DFT (r2SCAN) run on trigonal tellurium [P3221], uniaxially strained by +2.4% along [0001] (remark: without LO-TO splitting) finished: top optical phonon = 138 cm⁻¹ [lab value: unstrained Te (trigonal, P3121): highest zone-centre phonon 140 cm⁻¹ (300 K, Raman scattering)]
HSE06@PBE run on gallium aluminum arsenide (Ga2AlAs3) [P3m1], at the lattice parameters of Ga2AlP3 finished: computed band gap = 1.81 eV
MACE-MPA-0 (machine-learned potential) run on ZrTe [P-6m2] finished: energy relative to the Pnma structure = 14.76 meV/atom
PET-MAD-S 1.6 (machine-learned potential) run on intermetallic MgInGa [I-4m2] finished: energy of formation = 0.08 eV per atom
DFT (PBE) run on zirconium tantalum niobium nitride (ZrTa2NbN4) [Cmmm], P = 4.5 GPa finished: computed band gap = 0.00 eV
DFT (r2SCAN) run on rutile VO2 [P42/mnm] finished: volume = 9.7 Å³ per atom [lab value: volume 9.77 Å³/atom (diffraction)]
DFT (PBEsol) run on Mg3Zn2O5 [Immm] finished: computed smallest direct gap = 2.936 eV
DFT (PBE) run on intermetallic Mn3Sn [P63/mmc], (0001)-plane biaxial strain: -0.5% (remark: doubtful) finished: density of states within about 0.2 eV of the Fermi level = 0.764 states/eV per atom, spin polarisation near the Fermi level = -5.65 %